## NbSnS4, sheet
PW91 results
calculated band gap: 0.00 eV

## ScInGa2O6 [#146], under biaxial strain of -1.5% in the (0001) plane, other dimensions fixed
DFT-LDA results
remark: doubtful
hole mass (harmonic mean over directions): 2.241 m_e
energy relative to the unstrained cell: 8.730 meV/atom

## Cs4RhAuC4 [#164]
optB88-vdW results
calculated band gap: 0.78 eV

## Cs2PdI6 [#225], at the lattice parameters of Rb2PdI6
PET-OMat-S (machine-learned potential) results
shear modulus (Hill average): 5.37 GPa
Young's modulus (Hill average): 13.84 GPa
elastic constant C11: 15.70 GPa
elastic constant C12: 8.56 GPa
elastic constant C44: 7.06 GPa
Poisson's ratio (Hill average): 0.289

## TaWCr2P4 [#38]
r²SCAN results
lattice constant a: 3.164 Å
lattice constant b: 6.261 Å
lattice constant c: 11.06 Å
density: 8.980 g/cm³
mean distance to the nearest neighbour: 2.375 Å
shortest distance from P to its first shell of neighbours: 2.339 Å

## lead monoselenide [#194]
GGA-PBE results
volume: 37.0 Å³ per atom
observed: PbSe (Fm-3m): volume = 28.45 Å³/atom (120 K, diffraction)

## rock salt lead monotelluride [#225]
GGA-PBE results
volume: 35.2 Å³ per atom
observed: volume = 33.73 Å³/atom (diffraction)

## MoReS4, two-dimensional (2D) nanosheet
GGA-PBE results
work function: 4.44 eV